Computed values

BiPbP12 (space group P-1) by rev-vdW-DF2 => cell volume per atom 20.6 Å3/atom
ordered WS1.5Se0.5 (space group Pm) by r2SCAN+D3(BJ) => cell volume per atom 18.6 Å3/atom
Sc3Al2InN6 (space group Cm) by vdW-DF2 => cell volume per atom 11.6 Å3/atom
PtNiSi2 (space group Pmn21) by PET-OMAD-S (machine-learned potential) => cell volume per atom 13.4 Å3/atom
MgSn2O3 (space group Cmc21) by SevenNet-l3i5+D3(BJ) (machine-learned potential) (remark: doubtful: it relaxed to a cell whose proportions differ from the given one's by over 8%) => cell volume per atom 15.8 Å3/atom
In2GaAl2P5 (space group R3m) by SevenNet-0 (machine-learned potential) => cell volume per atom 23.0 Å3/atom
Hf3Co2Ge3 (space group Cmcm) by DFT (PBEsol) => cell volume per atom 15.6 Å3/atom
tetragonal SrSnO3 by DFT (PBE) => cell volume per atom 13.8 Å3/atom; vs experiment: SrSnO3 (Pnma): volume 13.13 Å³/atom (diffraction)
Ga2AlAsSb2 (space group P3m1) by DFT (PBEsol) => cell volume per atom 26.9 Å3/atom
Ir3TeSe5 (space group Cm) by DFT (PBEsol) => cell volume per atom 19.9 Å3/atom
GaAl2AsSb2 (space group P3m1) by DFT (PBE) => cell volume per atom 27.9 Å3/atom
V2CoNiGe2 (space group P-4m2) by SevenNet-l3i5 (machine-learned potential) => cell volume per atom 14.2 Å3/atom
Sr2HfZrO6 (space group I4/m) by DFT (PBEsol) => cell volume per atom 13.6 Å3/atom
ScTaC2 (space group R-3m) by PET-OMAD-S (machine-learned potential) => cell volume per atom 11.4 Å3/atom
Ti2NbAl3 (space group P-3m1) by DFT (PBEsol) => cell volume per atom 16.0 Å3/atom
Cd3In (space group Pm-3m) by DFT (PBEsol) => cell volume per atom 22.1 Å3/atom